{"compound": "barium palladium oxide (BaPdO3)", "space_group": "P6_3mc", "system": "+2.4% strain applied along the [11-20] axis", "method": "BLYP", "calculated minimum direct energy gap [eV]": 1.481}
{"compound": "lithium silver gallium sulfide (LiAgGa2S4)", "space_group": "I-42m", "system": "(001) in-plane biaxial strain of +1.2%", "method": "DFT-HSE06", "calculated minimum direct energy gap [eV]": 2.486, "strain-induced change in total energy [meV per atom]": 1.657, "average in-plane stress (σxx + σyy)/2 (tensile > 0) [GPa]": 1.054}
{"compound": "MgSO4", "space_group": "Pmn2_1", "method": "DFT-HSE06", "calculated minimum direct energy gap [eV]": 8.124}
{"compound": "bismuth gallium fluoride (BiGaF6)", "space_group": "R-3", "system": "(11-20) in-plane biaxial strain of +0.5%", "method": "DFT-HSE06", "calculated minimum direct energy gap [eV]": 6.676, "strain-induced change in total energy [meV per atom]": 0.088, "average in-plane stress (σxx + σyy)/2 (tensile > 0) [GPa]": 0.192}
{"compound": "CSi11", "space_group": "P-4m2", "method": "GFN1-xTB (tight binding)", "calculated minimum direct energy gap [eV]": 0.147}
{"compound": "Ba2PdH4", "space_group": "I4/mmm", "method": "TASK", "calculated minimum direct energy gap [eV]": 2.535}
{"compound": "yttrium aluminum fluoride (YAlF6)", "space_group": "Fm-3m", "system": "(001) in-plane biaxial strain of +1.5%", "method": "DFT-HSE06", "calculated minimum direct energy gap [eV]": 9.391, "strain-induced change in total energy [meV per atom]": 5.607, "average in-plane stress (σxx + σyy)/2 (tensile > 0) [GPa]": 3.670}
{"compound": "SrGeF6", "space_group": "Fm-3m", "system": "(111) in-plane biaxial strain of +1.2%", "method": "rev-vdW-DF2", "calculated minimum direct energy gap [eV]": 5.789}
{"compound": "Ba2Te2SeS", "space_group": "P1", "system": "(001) in-plane biaxial strain of -2.4%", "method": "GW (G₀W₀@r2SCAN)", "calculated minimum direct energy gap [eV]": 1.928}
{"compound": "strontium oxide (SrO2)", "space_group": "C2/c", "system": "P = 5 GPa", "method": "DD-RSH-CAM", "calculated minimum direct energy gap [eV]": 6.639}
{"compound": "zinc-blende InP", "space_group": "F-43m", "method": "CAM-B3LYP", "calculated minimum direct energy gap [eV]": 3.750, "measured": "band gap 1.3 eV (sphalerite)"}
{"compound": "Sr3V2O8", "space_group": "R-3m", "method": "DFT-HSE06", "calculated minimum direct energy gap [eV]": 5.476, "measured": "band gap 3.45 eV (powder, 295 K, UV-visible diffuse reflectance)"}
{"compound": "lithium scandium platinum silicide (LiScPtSi)", "space_group": "F-43m", "method": "WC", "calculated minimum direct energy gap [eV]": 1.638}
{"compound": "Ca3SbBrCl2", "space_group": "P4/mmm", "method": "rVV10", "calculated minimum direct energy gap [eV]": 1.568}
{"compound": "ZnSiN2", "space_group": "R3m", "method": "DFT-HSE06", "calculated minimum direct energy gap [eV]": 2.038}
{"compound": "strontium calcium oxide (SrCaO2)", "space_group": "R-3m", "system": "(11-20) in-plane biaxial strain of -3%", "method": "DFT-PBEsol", "calculated minimum direct energy gap [eV]": 3.321}